Calculated properties

PdAu3Cu (P3m1) by DFT-r2SCAN → density 13.90 g/cm³, mean distance to the nearest neighbour 2.618 Å, lattice constant a 4.414 Å, lattice constant c 5.387 Å, mean distance from the Cu site to its 8 nearest neighbours 2.843 Å
Pb5CdSe6 (C2/m) by DFT-PBEsol → density 8.190 g/cm³, mean distance to the nearest neighbour 2.930 Å, lattice constant a 7.388 Å, lattice constant b 12.76 Å, lattice constant c 7.404 Å, β of the conventional cell 109.6 °
TaWRh6 (P4/mmm) by DFT-PBEsol → density 14.49 g/cm³, mean distance to the nearest neighbour 2.691 Å, lattice constant a 3.831 Å, lattice constant c 7.670 Å, mean distance from the Rh site to its 12 nearest neighbours 2.710 Å
BiO2 (bismuth dioxide) (P4_2/mnm), started as rutile by DFT-r2SCAN → density 8.657 g/cm³, mean distance to the nearest neighbour 2.223 Å, lattice constant a 5.111 Å, lattice constant c 3.540 Å, shortest distance from Bi to another atom 2.223 Å
LaSc2AlN4 (I-4m2) by DFT-r2SCAN → density 5.047 g/cm³, mean distance to the nearest neighbour 2.165 Å, lattice constant a 4.715 Å, lattice constant c 9.231 Å, mean distance from the La site to its 6 nearest neighbours 2.403 Å
Pb3Ge5 (P3m1) by DFT-PBEsol → density 6.995 g/cm³, mean distance to the nearest neighbour 2.583 Å, lattice constant a 4.344 Å, lattice constant c 14.30 Å, mean distance from the Pb site to its 4 nearest neighbours 2.747 Å
TiMoGe (P-62m) by DFT-PBEsol → density 7.777 g/cm³, mean distance to the nearest neighbour 2.578 Å, lattice constant a 6.991 Å, lattice constant c 3.275 Å, mean distance from the Mo site to its 12 nearest neighbours 2.839 Å
CoPd (Fd-3m) by DFT-PBE → density 10.28 g/cm³, mean distance to the nearest neighbour 2.663 Å, lattice constant a 7.533 Å
antifluorite potassium hexabromorhenate (Fm-3m), -1.2% biaxial strain in the (001) plane by DFT-r2SCAN (remark: not the ground state) → density 4.380 g/cm³, mean distance to the nearest neighbour 2.770 Å, shortest distance from Br to its first shell of neighbours 2.515 Å, longest distance from Br to its first shell of neighbours 2.523 Å, strain normal to the (001) plane 1.202 %; vs measured: unstrained K2ReBr6 (J1_1 type, Fm-3m): density = 4.4 g/cm³ (X-ray density)
tetragonal calcium tungstate by DFT-PBEsol → density 6.229 g/cm³, mean distance to the nearest neighbour 1.897 Å, lattice constant a 5.223 Å, lattice constant c 11.25 Å, mean distance from the W site to its 4 nearest neighbours 1.793 Å; vs measured: density = 6.1 g/cm³ (scheelite, single crystal), a = 5.243, c = 11.374 Å (scheelite)
Ba3SSe2 (P-6m2) by DFT-PBE → density 4.617 g/cm³, mean distance to the nearest neighbour 3.290 Å, lattice constant a 4.594 Å, lattice constant c 23.69 Å, mean distance from the Ba site to its 6 nearest neighbours 3.307 Å
Lu3NbO7 (Cmmm) by DFT-r2SCAN → density 8.501 g/cm³, mean distance to the nearest neighbour 2.073 Å, lattice constant a 7.274 Å, lattice constant b 10.40 Å, lattice constant c 3.768 Å, mean distance from the Lu site to its first shell of neighbours 2.331 Å
Lu2In2AlGaN6 (Pm) by DFT-PBE → density 8.853 g/cm³, mean distance to the nearest neighbour 2.216 Å, lattice constant a 5.649 Å, lattice constant b 3.248 Å, lattice constant c 7.771 Å, β of the conventional cell 90.25 °
CuAu-ordered silver indium sulfide by DFT-r2SCAN → density 4.855 g/cm³, mean distance to the nearest neighbour 2.503 Å; vs measured: AgInS2 (chalcopyrite, I-42d): density = 5 g/cm³ (X-ray)
MnFe2Pd3 (P2/m) by DFT-PBE → density 9.435 g/cm³, mean distance to the nearest neighbour 2.632 Å, lattice constant a 4.620 Å, lattice constant b 2.786 Å, lattice constant c 6.654 Å, β of the conventional cell 92.99 °
LiAu2 (Cmmm) by DFT-PBEsol → density 13.08 g/cm³, mean distance to the nearest neighbour 2.695 Å, lattice constant b 7.807 Å, lattice constant c 2.727 Å, mean distance from the Li site to its 14 nearest neighbours 2.968 Å
SbB5N6 (Amm2) by PBE+D3(BJ) → density 3.449 g/cm³, mean distance to the nearest neighbour 1.501 Å, lattice constant a 6.505 Å, lattice constant b 2.602 Å, lattice constant c 14.78 Å, mean distance from the Sb site to its 3 nearest neighbours 1.981 Å
BiTlSe2 (R-3m) by DFT-PBEsol → density 8.241 g/cm³, mean distance to the nearest neighbour 3.011 Å, lattice constant a 4.238 Å, lattice constant c 22.20 Å, mean distance from the Bi site to its 6 nearest neighbours 2.949 Å; vs measured: a = 4.25 Å (X-ray diffraction)
HfTi2WO8 (Imm2) by DFT-r2SCAN → density 7.227 g/cm³, mean distance to the nearest neighbour 1.980 Å, lattice constant a 6.589 Å, lattice constant b 6.676 Å, lattice constant c 6.122 Å, mean distance from the W site to its 6 nearest neighbours 2.003 Å
Ba2ZrRuO6 (Fm-3m) by DFT-PBEsol → density 6.940 g/cm³, mean distance to the nearest neighbour 2.175 Å, lattice constant a 8.137 Å, mean distance from the Zr site to its 6 nearest neighbours 2.081 Å
C40 titanium disilicide by DFT-PBEsol → density 4.152 g/cm³, mean distance to the nearest neighbour 2.562 Å, lattice constant a 4.690 Å, lattice constant c 6.554 Å, mean distance from the Ti site to its 10 nearest neighbours 2.656 Å; vs measured: TiSi2 (Fddd): density = 4.13 g/cm³ (pycnometry); TiSi2 (P6422): a = 4.69, c = 6.49 Å (film, Bragg-Brentano X-ray diffraction)
NbWCN (Pmm2) by DFT-PBE → density 11.69 g/cm³, mean distance to the nearest neighbour 2.214 Å, lattice constant a 2.862 Å, lattice constant b 2.946 Å, lattice constant c 5.102 Å, mean distance from the Nb site to its 6 nearest neighbours 2.234 Å
In2B2N3As (Cm) by DFT-PBE → density 5.865 g/cm³, mean distance to the nearest neighbour 1.758 Å, lattice constant a 12.15 Å, lattice constant b 3.371 Å, lattice constant c 5.618 Å, β of the conventional cell 115.0 °
CrNbO4 (chromium niobate) (Cmcm) by DFT-r2SCAN (remark: not the ground state) → density 4.605 g/cm³, mean distance to the nearest neighbour 1.865 Å, lattice constant a 5.712 Å, lattice constant b 8.730 Å, lattice constant c 6.042 Å, mean distance from the Nb site to its 4 nearest neighbours 1.861 Å
Cu2TlSe2 (I4/mmm) by DFT-PBEsol → density 8.045 g/cm³, mean distance to the nearest neighbour 2.618 Å, lattice constant a 3.782 Å, lattice constant c 14.13 Å, mean distance from the Cu site to its 4 nearest neighbours 2.439 Å; vs measured: a = 3.857, c = 14.041 Å (300 K, powder X-ray diffraction)
Heusler TiFe2Sn (Fm-3m), -1% biaxial strain in the (001) plane by DFT-PBEsol → density 8.848 g/cm³, mean distance to the nearest neighbour 2.569 Å, shortest distance from Sn to its first shell of neighbours 2.569 Å, longest distance from Sn to its first shell of neighbours 2.569 Å, strain normal to the (001) plane 0.750 %
GeSnO3 (Pm-3m) by DFT-PBEsol → density 6.166 g/cm³, mean distance to the nearest neighbour 2.171 Å, lattice constant a 4.009 Å, mean distance from the Ge site to its 12 nearest neighbours 2.835 Å
SiTi (Fm-3m), -1.5% biaxial strain in the (001) plane by DFT-PBE → density 3.909 g/cm³, mean distance to the nearest neighbour 2.510 Å, shortest distance from Si to its first shell of neighbours 2.510 Å, longest distance from Si to its first shell of neighbours 2.561 Å, strain normal to the (001) plane 0.522 %; vs measured: unstrained SiTi (Pnma): density = 4.32 g/cm³ (X-ray)
Sn3N4 (tin nitride) (P31c) by DFT-PBEsol → density 5.788 g/cm³, mean distance to the nearest neighbour 2.030 Å, lattice constant a 9.105 Å, lattice constant c 6.588 Å, mean distance from the Sn site to its 4 nearest neighbours 2.041 Å; vs measured: Sn3N4 (γ, spinel, Fd-3m): density = 7.42 g/cm³
PbSiAs2 (R3m) by DFT-PBEsol → density 5.969 g/cm³, mean distance to the nearest neighbour 2.538 Å, lattice constant a 4.465 Å, lattice constant c 18.61 Å, mean distance from the As site to its first shell of neighbours 2.585 Å
NiAl4 (I4/mmm) by DFT-PBEsol → density 3.830 g/cm³, mean distance to the nearest neighbour 2.603 Å, lattice constant a 2.780 Å, lattice constant c 18.69 Å, mean distance from the Ni site to its 12 nearest neighbours 2.584 Å
cinnabar-type mercury selenide by PBE+D3(BJ) → density 9.033 g/cm³, mean distance to the nearest neighbour 2.571 Å, lattice constant a 4.265 Å, lattice constant c 9.788 Å, mean distance from the Se site to its 2 nearest neighbours 2.571 Å; vs measured: HgSe (sphalerite, F-43m): density = 8.239 g/cm³ (298 K, X-ray density)